Calculated properties

1. Mn3Pt5 (Cmmm, No. 65): DFT-PBEsol electron-phonon mass enhancement parameter λ of minority-spin carriers 0.22, electron–phonon transport coupling constant λ_tr for minority-spin carriers 0.24
2. CeMg2Si2-type BaPd2As2: DFT-r2SCAN λ_e-ph 0.43, proportion of the total e-ph coupling strength λ carried by the three lowest-lying branches 42 %, superconducting transition temperature 0.30 K, anisotropic superconducting transition temperature 0.36 K, Tc (McMillan) 0.35 K, superconducting transition temperature from the Allen–Dynes formula 0.35 K; vs observed: BaPd2As2 (I4/mmm): superconducting temperature = 3.85 K (by resistivity and magnetic susceptibility, on a single crystal)
3. Ti3NbN4 (Pm-3m): DFT-r2SCAN λ_e-ph 1.21, proportion of the total e-ph coupling strength λ carried by the three lowest-lying branches 37 %, superconducting transition temperature 23 K, anisotropic superconducting transition temperature 24 K, Tc (McMillan) 23 K, superconducting transition temperature from the Allen–Dynes formula 25 K
4. AlB2-type YB2 (P6/mmm, No. 191): DFT-r2SCAN λ_e-ph 0.41, proportion of the total e-ph coupling strength λ carried by the three lowest-lying branches 45 %, superconducting transition temperature 0.88 K, anisotropic superconducting transition temperature 1.1 K, Tc (McMillan) 1.1 K, superconducting transition temperature from the Allen–Dynes formula 1.1 K
5. WRu7 (P-6m2): DFT-r2SCAN λ_e-ph 0.53, proportion of the total e-ph coupling strength λ carried by the three lowest-lying branches 9 %, superconducting transition temperature 2.3 K, anisotropic superconducting transition temperature 2.5 K, Tc (McMillan) 2.5 K, superconducting transition temperature from the Allen–Dynes formula 2.6 K
6. Zr2Zn3Ga3 (Pmmm): DFT-r2SCAN λ_e-ph 0.23, proportion of the total e-ph coupling strength λ carried by the three lowest-lying branches 15 %, superconducting transition temperature 0.00 K, anisotropic superconducting transition temperature 0.00 K, phonon-enhanced Sommerfeld coefficient 5.7 mJ/(K² mol of formula units), total density of states at E_F (spin up + spin down) 0.25 per eV per atom
7. Pd2HfIn (Fm-3m, No. 225): DFT-r2SCAN λ_e-ph 0.85, proportion of the total e-ph coupling strength λ carried by the three lowest-lying branches 67 %, superconducting transition temperature 3.2 K, anisotropic superconducting transition temperature 3.4 K, Tc (McMillan) 3.4 K, superconducting transition temperature from the Allen–Dynes formula 3.6 K; vs observed: electron–phonon coupling constant = 0.58 (polycrystal, by McMillan's formula, inverted McMillan formula from Tc and the Debye temperature), superconducting temperature = 2.4 K (Heusler, polycrystal, resistive midpoint, resistivity)
8. Zr3Cu4Ge2 (P-62m, No. 189): DFT-r2SCAN λ_e-ph 0.29, proportion of the total e-ph coupling strength λ carried by the three lowest-lying branches 16 %, superconducting transition temperature 0.00 K, anisotropic superconducting transition temperature 0.00 K, phonon-enhanced Sommerfeld coefficient 10 mJ/(K² mol of formula units), total density of states at E_F (spin up + spin down) 0.37 per eV per atom